Ca2N (R-3m) | PBE+D3(BJ) (remark: without LO-TO splitting) | top zone-centre optical mode: 408 cm⁻¹
Hf2N2S (P63/mmc), -3% equibiaxial strain in (0001) | DFT (PBEsol) | softest optical mode frequency at q = 0 (negative if unstable): 55.56 cm⁻¹
w-InN, -0.5% equibiaxial strain in (11-20) | SevenNet-l3i5+D3(BJ) (machine-learned potential) | strain energy: 0.504 meV/atom | average in-plane normal stress (+ tensile, − compressive): -1.020 GPa
WO2 (P21/c) | DFT (PBE) | average DOS within approximately ±0.4 eV of the Fermi level: 0.237 states/eV per atom
Al3Zn (Pm-3m) | SevenNet-l3i5 (machine-learned potential) (remark: without LO-TO splitting) | top zone-centre optical mode: 253 cm⁻¹
ThTi2O6 (C2/c) | r2SCAN meta-GGA | average volume per atom: 12.2 Å3/atom [lab value: volume = 12.07 Å³/atom (diffraction)]
cubic BaTiO3, under biaxial strain of +2% in the (001) plane, other dimensions fixed | PET-OMat-S (machine-learned potential) | strain energy: 11.55 meV/atom | average in-plane normal stress (+ tensile, − compressive): 6.685 GPa
BeCd2HgSe4 (Pm) | revPBE | average volume per atom: 27.2 Å3/atom
BaO (P63/mmc) | rigid-ion Morse (force field) | relative energy (rocksalt phase = 0): 194.0 meV/atom
Hf3S4Se2 (P-3m1), P-3m1 site ordering, fraction of unlike pairs = 17% | PBE+D3(BJ) | formation enthalpy: -1.58 eV per atom
CdMgTe2 (P3m1) | DFT (PBE) | harmonic mean of the directional hole effective masses: 0.303 m₀
Ti4NbN5 (R-3m), uniaxial strain ε = -1.6% along [0001] | DFT (PBEsol) | mean strain normal to the load axis: 0.515 %
TiZrC2 (R-3m) | rev-vdW-DF2 | average DOS within approximately ±0.2 eV of the Fermi level: 0.153 states/eV per atom
wurtzite BeSe, +1.5% equibiaxial strain in (0001) | DFT (PBEsol) | lattice constant a: 3.673 angstrom | lattice parameter c: 5.940 angstrom | ρ_calc: 4.210 g/cm^3 | ⟨d_NN⟩: 2.234 angstrom | shortest Be–X distance (X in the first shell): 2.234 angstrom | distance from beryllium to the furthest atom in its first coordination sphere: 2.245 angstrom [lab value: unstrained BeSe (F-43m): density = 4.32 g/cm³]
WMoSSe3 (P3m1), +2% biaxial strain in the (0001) plane, other dimensions held | PBE+D3(BJ) | ⟨d_NN⟩: 2.504 angstrom | shortest Se–X distance (X in the first shell): 2.534 angstrom | distance from selenium to the furthest atom in its first coordination sphere: 2.550 angstrom
CoPtNi2Si4 (Pm) | GFN1-xTB (tight binding) (remark: doubtful: it relaxed to a cell whose proportions differ from the given one's by over 8%; without LO-TO splitting) | top zone-centre optical mode: 378 cm⁻¹
Sn5ZnO6 (Pmm2), uniaxial strain ε = +1% along [010] | PBE+D3(BJ) (remark: doubtful: the gap is so narrow that the bands may be inverted) | electron effective mass m*: 0.43 m₀
Ga2AlAs3 (Imm2) | DFT (PBEsol) | lattice constant a: 4.028 angstrom | cell length b: 12.07 angstrom | lattice parameter c: 5.681 angstrom | ρ_calc: 4.705 g/cm^3 | ⟨d_NN⟩: 2.461 angstrom | shortest Al–X distance (X in the first shell): 2.458 angstrom
MgGeO3 (Cm), with the lattice vectors of MgSiO3 | DFT (PBE) (remark: doubtful: the gap is so narrow that the bands may be inverted) | electron effective mass m*: 0.28 m₀
NbTaC2 (P4/mmm) | WC | theoretical energy gap: 0.00 eV
cubic antiperovskite Ca3SbN, uniaxial strain ε = -1% along [110] | PET-OMat-S (machine-learned potential) | softest optical mode frequency at q = 0 (negative if unstable): 103.6 cm⁻¹
Sn3Ge3As8 (R3) | DFT (PBE) | formation enthalpy: 0.15 eV per atom
Pb4SnS3Te2 (I4mm) | DFT-LDA | theoretical energy gap: 0.16 eV
LuYIn2 (Fm-3m) | DFT (PBE) | average DOS within approximately ±0.2 eV of the Fermi level: 0.605 states/eV per atom | mean carrier speed at the Fermi energy: 4.367 10⁵ m/s
rutile SnO2 (P42/mnm) | DFT (PBE) | softest optical mode frequency at q = 0 (negative if unstable): 110.3 cm⁻¹
Ta2Cr3CN4 (Amm2) | DFT (PBE) | net magnetic moment μ: 0.09 Bohr magnetons per atom
TiSiO4 (P2) | DFT (PBEsol) | bulk modulus B: 14 GPa
Zr2Nb3CN4 (Immm) | MACE-MPA-0 (machine-learned potential) | average volume per atom: 11.6 Å3/atom
CsTlClBr (P4mm) | PBE+rVV10L | theoretical minimum direct energy gap: 2.911 eV
Y2CO (R-3m) | MACE-MPA-0 (machine-learned potential) | c44: 67.34 GPa | VRH Poisson's ratio: 0.244 | longitudinal sound velocity v_l (polycrystalline): 6.399 km/s | isotropic aggregate V_S: 3.725 km/s | Debye temperature Θ_D from the average sound velocity: 492.6 K
In4ScAl3N8 (Cm) | DFT (PBE) | ρ_calc: 5.293 g/cm^3 | ⟨d_NN⟩: 2.001 angstrom | lattice constant a: 22.47 angstrom | cell length b: 3.382 angstrom | lattice parameter c: 5.949 angstrom | ∠(a, c) of the conventional cell: 104.6 °
AlB5P6 (Amm2), external pressure of 1 GPa | GFN1-xTB (tight binding) | average volume per atom: 16.8 Å3/atom